DyNi4B [P6/mmm] | DFT-r2SCAN | electrical resistivity along the a axis at room temperature 29 μΩ cm | electrical resistivity along the c axis at room temperature 10 μΩ cm
FePd₆Cu [P4/mmm] | DFT-PBEsol | electrical resistivity along the a axis at room temperature 6.1 μΩ cm | electrical resistivity along the c axis at room temperature 6.6 μΩ cm
LaRuSi₃ [I4mm] | DFT-r2SCAN | electrical resistivity along the a axis at room temperature 32 μΩ cm | electrical resistivity along the c axis at room temperature 21 μΩ cm
Y₃Ag₄Ge₄ [Immm] | DFT-r2SCAN | electrical resistivity along the a axis at room temperature 21 μΩ cm | b-axis resistivity at room temperature 37 μΩ cm | electrical resistivity along the c axis at room temperature 64 μΩ cm
ZrCuSn₂ [P4/nmm] | DFT-r2SCAN | electrical resistivity along the a axis at room temperature 24 μΩ cm | electrical resistivity along the c axis at room temperature 48 μΩ cm
Y₂Au [Pnma] | DFT-r2SCAN | electrical resistivity along the a axis at room temperature 92 μΩ cm | b-axis resistivity at room temperature 83 μΩ cm | electrical resistivity along the c axis at room temperature 120 μΩ cm
LaIrP [I4₁md] | PBEsol with spin–orbit coupling | electrical resistivity along the a axis at room temperature 130 μΩ cm | electrical resistivity along the c axis at room temperature 140 μΩ cm
BaCr₂As₂ [I4/mmm] | DFT-PBEsol | electrical resistivity along the a axis at room temperature 47 μΩ cm | electrical resistivity along the c axis at room temperature 440 μΩ cm; vs measured: resistivity = 136 μΩ cm (ThCr2Si2 type tetragonal, single crystal, in the basal plane, 300 K, electrical transport)